ZnFe2Se4 [Fd-3m, cubic], ferromagnetic configuration by GGA-PBEsol → max. atomic spin moment ms 0.953 Bohr magnetons
Sr2OCl2 [Cmmm, orthorhombic] by GGA-PBEsol → average electron effective mass 0.60 m0
HfO2 [P42/nmc], +1.6% biaxial strain in the (001) plane by GW (G0W0 from PBE) → calculated Eg^dir 6.148 eV; vs experiment: unstrained HfO2 (monoclinic, P21/c): smallest direct gap = 5.61 eV (powder, 300 K, diffuse reflectance)
Na4SiGeO6 [Cm], at 9 GPa by PBEsol0 → calculated bandgap energy 6.1 eV
Pb2ZrSnO6 [P4mm, tetragonal] by WC → calculated Eg^dir 2.466 eV
tetragonal BaTiO3 [P4mm] by GGA-PBEsol (remark: without LO-TO splitting) → highest optical phonon frequency at Γ 519 cm⁻¹; vs experiment: highest zone-centre phonon = 515 cm⁻¹ (single crystal, Raman)
CdSn2GeO4 [Cm, monoclinic] by GGA-PBEsol → harmonic mean of the directional hole effective masses 1.564 m0
TiCrO3F2 [Cmcm, orthorhombic] by r²SCAN → magnetic moment 0.3 μB/atom
Mg2TiSnO6 [R3, rhombohedral], biaxially strained by -3.6% in the (10-10) plane, cell otherwise fixed by PET-MAD-S 1.6 (machine-learned potential) → strain-induced change in total energy 35.33 meV atom⁻¹, average in-plane normal stress (+ tensile, − compressive) -15.86 GPa
B2NAs [P-6m2, hexagonal] by GFN1-xTB (tight binding) (remark: doubtful: it relaxed to a cell whose proportions differ from the given one's by over 8%) → softest optical mode frequency at q = 0 (negative if unstable) -427.7 cm⁻¹
MgLa2O4 [I4/mmm, tetragonal], uniaxial strain ∥ [110]: +2.4% by PBE+rVV10L (remark: doubtful) → harmonic mean of the directional hole effective masses 1.711 m0
InGa2Al3As6 [Pm, monoclinic] by HSE06@PBE → calculated Eg^dir 1.487 eV
SnGe6Si3 [Cm], +1.2% uniaxial strain along [100] by GGA-PBEsol → longest Ge bond length in the first coordination shell 2.637 angstrom, mean strain normal to the load axis -0.207 %
GaAlNAs [R3m, rhombohedral], -0.75% biaxial strain parallel to (0001) by r²SCAN → unit-cell edge length a 3.563 angstrom, cell parameter along the c axis 17.89 angstrom, theoretical density 4.702 g/cm^3, mean NN distance 2.053 angstrom, shortest Al–neighbor distance in the first coordination shell 1.871 angstrom, longest Al bond length in the first coordination shell 1.871 angstrom
zinc-blende InAs, uniaxial strain ∥ [111]: -1% by r²SCAN → volume 28 A^3/atom; vs experiment: unstrained InAs (F-43m): volume = 27.79 Å³/atom (diffraction)
WC-type MoN [P-6m2, hexagonal], biaxially strained by -3% in the (10-10) plane, cell otherwise fixed by SevenNet-0 (machine-learned potential) → strain-induced change in total energy 47.41 meV atom⁻¹, average in-plane normal stress (+ tensile, − compressive) -26.78 GPa
HfSnS2Se2 [P3m1], +3% biaxial strain in the (0001) plane, other dimensions held by r2SCAN+rVV10 → strain-induced change in total energy 20.43 meV atom⁻¹, average in-plane normal stress (+ tensile, − compressive) 4.314 GPa
SnCdO2, sheet by GGA-PBE (remark: doubtful) → E_vac − E_VBM 3.7 eV
NaPSeTe [P3m1, trigonal], at 1.5 GPa by GGA-PBEsol (remark: doubtful: the gap is so narrow that the bands may be crossed or inverted) → calculated bandgap energy 0.1 eV
B2Al3P4As [R3m] by PET-MAD-S 1.6 (machine-learned potential) → volume 17 A^3/atom
YCd3 [Fm-3m] by PW91 → bulk elastic modulus 59 GPa
W3Al [Pm-3n], on the lattice of V3Al by PET-OMAD-S (machine-learned potential) → modulus of rigidity (Hill average) 199.9 GPa, Hill-averaged Young's modulus 519.0 GPa, elastic constant C11 804.0 GPa, elastic constant C12 241.6 GPa, elastic constant C44 158.6 GPa, Poisson's ratio from the Hill-averaged bulk and shear moduli 0.298
ordered Sn0.5Ge0.5S, isolated sheet, ΔL/L0 = +1.5% along the in-plane direction orthogonal to a shortest lattice vector, other dimensions clamped by DFT-LDA → electron affinity 4.2 eV
In4AsSb2P [Pm, monoclinic] by GGA-PBEsol (remark: doubtful: it includes the strain energy of another functional's geometry) → formation energy -0.1 eV atom⁻¹